When NaGaTe2 in I4/mcm is calculated with HSE06, the calculated minimum direct energy gap is 1.04 eV.

When IrTe7Se32 in P1 is calculated with HSE06, the calculated minimum direct energy gap is 0.46 eV.

When tetragonal mercury zinc telluride (Hg₃ZnTe₄) in I-42m, #121 is calculated with HSE06, the calculated minimum direct energy gap is 0.41 eV and the calculated band gap including spin-orbit coupling is 0.10 eV.

When tetragonal zinc indium sulfide (Zn₅In₂S₈) in I-4m2, #119 is calculated with LDA, the calculated minimum direct energy gap is 1.49 eV. Experiment gives Zn5In2S8 (P3m1) a band gap of 2.88 eV (powder, diffuse reflectance).

We ran HSE06 on orthorhombic ZnSr₂AsP in Cmc2₁, #36 and found that its calculated minimum direct energy gap is 1.25 eV.

When stannite HgCu₂GeTe₄ in I-42m, #121 is calculated with HSE06, the calculated minimum direct energy gap is 0.40 eV and the calculated band gap including spin-orbit coupling is 0.12 eV.

When monoclinic potassium lithium cadmium oxide (KLiCdO₂) in C2/m, #12 is calculated with HSE06, the calculated minimum direct energy gap is 2.80 eV and the calculated band gap including spin-orbit coupling is 2.80 eV.

When tetragonal tin disulfide in P4₂/nmc, #137 is calculated with HSE06+D3, the calculated minimum direct energy gap is 2.09 eV, the calculated band gap including spin-orbit coupling is 2.07 eV, the ρ_calc is 4.09 g cm⁻³ and the signed distance to the hull of all other phases (positive above) is 108 meV/atom. When SnS2 (P-3m1) is measured, the smallest direct gap is 2.88 eV (optical measurement). When SnS2 (berndtite, P-3m1) is measured, the density is 4.5 g/cm³ (synthetic). When SnS2 (hexagonal, P-3m1) is measured, the band gap is 2.22 eV (300 K).